Calculated properties

Formula & Symmetry & Case & Functional & Bulk modulus K [GPa] & observed \\
\hline
ordered AlP0.75As0.25 & Amm2 & - & PET-OMAD-S (machine-learned potential) & 79 & - \\
Rb2CaZnF6 & P4/mmm & - & DFT-PBEsol & 61 & - \\
HgTe & F-43m & - & r2SCAN+rVV10 & 43 & bulk modulus = 42.3 GPa \\
PdCd3 & Pm-3m & fixed PdAu3 cell & MACE-MPA-0 (machine-learned potential) & 131 & - \\
B3AsSb2 & P3m1 & - & DFT-PBEsol & 114 & - \\
GeBi2Se4 & R-3m & - & DFT (LDA) & 57 & - \\
hexagonal gallium(III) nitride & - & fixed AlN cell & PW91 & 322 & unstrained GaN (wurtzite, P63mc): bulk modulus = 195 GPa \\
La2Ag4TlCd & P4/mmm & - & DFT-PBE & 59 & - \\
face-centered cubic iridium & - & - & DFT-PBE & 355 & bulk modulus = 355 GPa (fcc, 300 K) \\
Cu3Si4O12 & Im-3 & - & SevenNet-l3i5 (machine-learned potential) & 224 & - \\
NiAuSn8 & C222 & - & MACE-MPA-0 (machine-learned potential) & 54 & - \\
Mg2GeHfO6 & R3 & - & SevenNet-0+D3(BJ) (machine-learned potential) & 153 & - \\